{"compound": "cubic C4 Ge3 Si1", "space_group": "P-43m, no. 215", "system": "ε_[001] = +1%, uniaxial", "method": "PBEsol", "remark": "without LO-TO splitting", "highest Γ-point phonon frequency [cm-1]": 774}
{"compound": "HfSn3S8", "space_group": "P-4m2", "system": "at 1.5 GPa", "method": "PBE+D3(BJ)", "V/N [Å3/atom]": 21.5}
{"compound": "ScCoO3", "space_group": "P4mm", "system": "at 3 GPa", "method": "PBE", "remark": "doubtful", "spin polarization around the Fermi energy [%]": -58.19}
{"compound": "zinc-blende gallium arsenide", "system": "(110) biaxial strain, ε = +1%", "method": "Tersoff (force field)", "remark": "without LO-TO splitting", "highest Γ-point phonon frequency [cm-1]": 344, "lab value": "unstrained GaAs (F-43m): highest zone-centre phonon = 268.2 cm⁻¹ (far-infrared ellipsometry)"}
{"compound": "tetragonal rubidium lithium hydride RbLiH₂", "space_group": "P4/mmm, no. 123", "method": "PBE", "remark": "without LO-TO splitting", "highest Γ-point phonon frequency [cm-1]": 890}
{"compound": "trigonal lanthanum yttrium aluminum oxide LaYAl₂O₆", "space_group": "P-3m1, no. 164", "method": "PBE", "mh* (harmonic average over directions) [mₑ]": 1.772, "GH [GPa]": 57.08, "E_Hill [GPa]": 152.7, "elastic tensor component C11 [GPa]": 187.8, "elastic tensor component C12 [GPa]": 124.8}
{"compound": "tausonite (strontium titanate)", "system": "+2.25% strain along the [111] axis, no transverse cell relaxation", "method": "PBE", "strain energy Es [meV atom⁻¹]": 5.639, "uniaxial stress (tension positive) [GPa]": 6.749}
{"compound": "tetragonal Al5 As2 P3", "space_group": "I-4m2, no. 119", "method": "PBEsol", "polycrystalline transverse sound velocity [km s⁻¹]": 3.842, "ΘD (elastic) [K]": 458.6}
{"compound": "tetragonal barium zirconium lead oxide Ba₂ZrPbO₆", "space_group": "I4/m, no. 87", "method": "optB88-vdW", "remark": "doubtful", "mh* (harmonic average over directions) [mₑ]": 2.894}
{"compound": "HfSSe", "space_group": "P3m1", "method": "HSE06", "calculated electronic band gap [eV]": 1.23}
{"compound": "InSb2P3", "space_group": "Imm2", "system": "on the lattice of InAl2P3", "method": "r2SCAN", "N(E) within ~0.2 eV of EF [states/eV per atom]": 0.303}
{"compound": "trigonal As1 S9 Sb2 Tl9", "space_group": "P3m1, no. 156", "system": "biaxially strained by +3% in the (11-20) plane, cell otherwise fixed", "method": "PBE", "strain energy Es [meV atom⁻¹]": 3.207, "half-trace of the in-plane stress tensor (compression negative) [GPa]": 0.545}